Calculated properties

NiTaNb2W4 in C2/m by r²SCAN → theoretical VBM–CBM gap 0.0 eV
Ti3C2 in P-3m1, No. 164 by HSE → theoretical VBM–CBM gap 0.0 eV
BaFe2As4O14 in C2/c, No. 15 by DD-r²SCANH (remark: not the ground state) → theoretical VBM–CBM gap 4.8 eV
alpha-GeSe in Pnma, at 2 GPa by LDA (remark: doubtful: the gap is so narrow that the bands may be crossed or inverted) → theoretical VBM–CBM gap 0.1 eV [experiment: GeSe (orthorhombic, Pnma) at ambient pressure: band gap 1.16 eV]
Zn3CdGa2N2O4 in P1, No. 1 by DD-r²SCANH → theoretical VBM–CBM gap 2.4 eV
In2SbAs in P-4m2, -0.5% uniaxial strain along [110] by GGA-PBEsol → theoretical VBM–CBM gap 0.0 eV [experiment: InAs0.50Sb0.50 (alloy, zinc blende, F-43m): band gap 0.11 eV (film, 5 K, magneto-infrared transmission)]
PdCu in R-3m, No. 166, at 6 GPa by GGA-PBEsol → theoretical VBM–CBM gap 0.0 eV [experiment: PdCu (Pm-3m) at ambient pressure: band gap 0 eV (metallic, no gap)]
AuRhGeS4 in Imma by SCAN → theoretical VBM–CBM gap 0.7 eV